Calculated properties

HSE06 predicts that PtCoF6 (R-3, no. 148) (ε_biax = -1.6% in the (10-10) plane) has a maximum site-projected spin moment of 2.736 μ_B, an E_strain of 1.626 meV per atom and an average in-plane stress (tensile positive) of -1.241 GPa.
r²SCAN gives V3Mo2 (R-3m) a V/N of 14.1 Å^3/atom.
r²SCAN predicts that Ga3AlAg6Eu2 (P-6m2, no. 187) has a net magnetization of 1.23 Bohr magnetons per atom.
PET-OMat-S (machine-learned potential) predicts that Al2InP3 (I-4m2, no. 119) (uniaxial [001] strain of +2%) has an average κ_L at 300 K of 29.35 W/(m K), a lattice thermal conductivity κ_⊥ (normal to c) at 300 K of 34.48 W/(m K) and a directionally averaged lattice thermal conductivity at 300 K without isotope scattering of 29.42 W/(m K).
LDA (VWN) predicts that Al9Nb2Ti (Fmmm, no. 69) (P = 5 GPa) has a computed band gap of 0.00 eV.
r²SCAN+SOC gives CdGeBi2 (I-42d) (on the lattice of CdPbBi2) a D(E) averaged from about 0.2 eV below to about 0.2 eV above E_F of 0.200 states/eV per atom.
PBEsol gives AgIrSc2 (P4/mmm, no. 123) (remark: without LO-TO splitting) a highest-frequency Γ mode without LO–TO splitting of 268 cm^-1.
optB86b-vdW gives Cu8PtNi (P4/m, no. 83) a D(E) averaged from about 0.4 eV below to about 0.4 eV above E_F of 0.455 states/eV per atom.
When GaAs (F-43m) is measured, the band gap is 1.42 eV (296 K, photoluminescence peak). HSE06 gives zinc-blende GaAs (F-43m) a computed smallest direct gap of 1.391 eV.
r²SCAN gives Ga2ZnCu3 (P4/mmm, no. 123) (remark: without LO-TO splitting) a highest-frequency Γ mode without LO–TO splitting of 196 cm^-1.
r²SCAN gives CdZn3S3Te (P3m1) (-1.5% uniaxial strain along [1-100]) (remark: without LO-TO splitting) a highest-frequency Γ mode without LO–TO splitting of 335 cm^-1.
LDA gives MoPtTe4 (P-6m2, no. 187) a V/N of 23.8 Å^3/atom.